Calculated properties

compound, symmetry, case, functional, result, experiment
Ba2ZrSnO6, "Fm-3m, No. 225", under +3.6% shear between [001] and [110], rev-vdW-DF2, calculated bandgap energy 4.08 eV, "unstrained BaZr0.5Sn0.5O3 (alloy, Pm-3m): band gap 4.2 eV (UV-vis diffuse reflectance at room temperature)"
Ir2Pt2GeSi3, Pm, -1% biaxial strain in the (001) plane, PET-OMat-S (machine-learned potential), ΔE vs. the undeformed cell 2.727 meV per atom; half-trace of the in-plane stress tensor (compression negative) -2.911 GPa, -
2H-gallium(III) phosphide, -, -, r²SCAN, calculated Eg^dir 1.736 eV, "GaP (P63mc): band gap 2.19 eV (nanostructure, film, 10 K, photoluminescence excitation)"
ordered Mg0.5Zn0.5O, "Pmma, No. 51", "biaxial ε∥ = +2%, (100) plane", GLLB-SC, calculated Eg^dir 4.208 eV, "Mg0.5Zn0.5O (alloy, P63mc): band gap 4.5 eV (film)"
Cs3Bi, Fm-3m, at 2 GPa, GGA-PBEsol, calculated Eg^dir 0.996 eV, -
CsNiSn3O8, "Cm, No. 8", -, PBE+U, volume 14.1 Å^3/atom, -
CaTlAlN2, "Cm, No. 8", -, GGA-PBE, me* 0.61 m_e, -
Ga4Al3As7, "Cm, No. 8", "biaxial ε∥ = -2.4%, (100) plane", HSE06@PBE, calculated bandgap energy 1.62 eV, -